First-principles data

Task: estimate the DFT (PBEsol) result for Sn substituting for Sb (next to 2 Au and 3 Se) in AuSb3Se3 (P21/m) (1 in 12).
Answer: density of states within about 0.4 eV of the Fermi level 0.354 states/eV per atom

Q: What does SevenNet-l3i5 (machine-learned potential) give for Al2 Co1 Rh1 (Fm-3m) (remark: without LO-TO splitting)?
A: The highest zone-center phonon frequency is 298 cm⁻¹.

Q: What does DFT (PBEsol) give for a neutral S-on-Se antisite defect (S_Se) in Al2 S2 Se1 (I4₁md) (relative to the pure elements, supercell of 40 atoms)?
A: The formation energy is -0.31 eV.

Task: estimate the MACE-MPA-0 (machine-learned potential) result for a neutral interstitial Li atom (Liᵢ) in ordered Sc₀.₅In₀.₂₅Ga₀.₂₅N (Pmmm) (relative to the pure elements, supercell of 32 atoms).
Answer: formation energy 1.28 eV

Q: What does EAM (force field) give for Mo2 Ta1 Ti2 (R-3m)?
A: The shear modulus (Hill average) is 70.86 GPa, the Young's modulus (Hill average) is 186.0 GPa, the elastic constant C11 is 276.4 GPa, the elastic constant C12 is 121.5 GPa, the elastic constant C13 is 98.28 GPa and the elastic constant C33 is 300.5 GPa.

Task: estimate the r2SCAN+SOC result for a Ca1 Hf4 Zn5(1 1 0) slab (P4/mmm) (9.4 Å thick).
Answer: density of states within about 0.2 eV of the Fermi level 0.683 states/eV per atom

Task: estimate the HSE06 hybrid DFT result for a (110)-oriented film of Ir1 Nb1 Ti1 V1 (thickness of about 13 Å, with substitution of the outermost Ir by Ru).
Answer: density of states within about 0.2 eV of the Fermi level 0.671 states/eV per atom

Task: estimate the PET-MAD-S 1.6 (machine-learned potential) result for Sc3AuIn2 (P4/mmm) (remark: without LO-TO splitting).
Answer: highest zone-center phonon frequency 208 cm⁻¹

Q: What does HISS give for a neutral Mn-on-Zn antisite defect (Mn_Zn) in Ag1 Mn1 Zn1 (P4/nmm) (supercell of 24 atoms) (remark: doubtful)?
A: The net spin moment of the cell is 33.73 μB.

Task: estimate the HSE06 hybrid DFT result for a neutral La-site vacancy (V_La) in As4 La2 Mn1 Pt3 (P-4m2) (supercell of 30 atoms) (remark: not the ground state).
Answer: density of states within about 0.4 eV of the Fermi level 0.233 states/eV per atom, spin polarisation near the Fermi level 1.10 %, net spin moment of the cell 13.02 μB and largest spin moment on one atom 4.241 μB

Task: estimate the DFT (PBEsol) result for a neutral Br-site vacancy (V_Br) in a sheet of Br1 Po1 Rh1 (supercell of 36 atoms).
Answer: electron affinity 4.27 eV

Task: estimate the HSE06 hybrid DFT result for Al2 Ga1 Ti2 Zn1 (P2/m).
Answer: density of states within about 0.4 eV of the Fermi level 0.323 states/eV per atom and energy of mixing from Ti2ZnAl3 and Ti2ZnGa3 in the Cmmm structure -7.563 meV/atom

Q: What does HLE17 give for Au1 Br2 Cl1 K3 Rb1 (Pm) (remark: doubtful)?
A: The hole mass (harmonic mean over directions) is 2.812 m_e.

Task: estimate the HSE06+D3 result for ZrSe2 (P-6m2).
Answer: lattice constant a 3.725 Å, lattice constant c 26.19 Å, density 5.259 g/cm³, mean distance to the nearest neighbour 2.693 Å and mean spacing of the layers 6.547 Å
In experiments on ZrSe2 (hexagonal, P-3m1), the density is 5.48 g/cm³.

Q: What does DFT (PBEsol) give for Co6 Pt1 Rh1 (P4/mmm)?
A: The density of states within about 0.4 eV of the Fermi level is 1.271 states/eV per atom, the spin polarisation near the Fermi level is -42.89 % and the largest spin moment on one atom is 1.752 μB.

Q: What does DFT (PBEsol) give for an ordered PbSe₀.₅Te₀.₅(1 1 0) slab (I4₁/amd) (8.9 Å thick)?
A: The electron affinity is 3.89 eV.

Q: What does HSE06+D3 give for magnesium telluride (MgTe) (R-3m)?
A: The theoretical smallest direct gap is 3.012 eV.
Experiment gives MgTe (F-43m) a band gap of 3.5 eV (quoted in the Experimental column of Table 1).

Q: What does PBEsol+DMFT give for a neutral Al-on-Fe antisite in FeGaAl (I4mm) (27-atom cell)?
A: The largest lasting moment of a d shell in the paramagnet is 0.395 μB and the largest instantaneous moment of a d shell is 1.665 μB.

Q: What does PET-OMAD-S (machine-learned potential) give for Al1 As2 In5 P2 Sb2 (Pm)?
A: The longitudinal speed of sound in a polycrystal is 4.061 km/s, the transverse speed of sound in a polycrystal is 2.169 km/s and the elastic Debye temperature is 236.6 K.

Q: What does r2SCAN meta-GGA give for a neutral Ti-site vacancy (V_Ti) (site 4 of 5) in ordered Zr₀.₂₅Ti₀.₇₅Si₀.₈₇₅Ge₀.₁₂₅ (Cm) (supercell of 32 atoms)?
A: The density of states within about 0.4 eV of the Fermi level is 0.426 states/eV per atom.

Task: estimate the DFT (PBEsol) result for ordered AgBTe₀.₅Se₁.₅ (P1).
Answer: hole mass (harmonic mean over directions) 0.280 m_e and median energy of the optical transitions 4.195 eV

Q: What does HSEsol give for alpha-iron(III) oxide (R-3c)?
A: The largest spin moment on one atom is 4.169 μB.
As measured, it has an ordered moment of 5 μB (α, corundum, for Fe).

Q: What does HSE06 hybrid DFT give for the (110) surface of Sc5Ir4Ga (P4/mmm) (4.5 Å film)?
A: The theoretical band gap is 0.00 eV.

Task: estimate the HSE12s result for VMo3 (Immm).
Answer: density of states within about 0.2 eV of the Fermi level 0.395 states/eV per atom and mean Fermi velocity 7.902 10⁵ m/s